PBE run on CrB-type calcium monosilicide finished: unit-cell parameter a = 4.544 Å, lattice parameter b = 10.76 Å, c-axis length = 3.902 Å, ρ = 2.372 g/cm³, average nearest-neighbor distance ⟨dNN⟩ = 2.771 Å, minimum first-shell coordination distance d_min of Ca = 3.088 Å [experiment: a = 4.59, b = 10.795, c = 3.91 Å (diffraction, on the paper's own axes), density 2.39 g/cm³]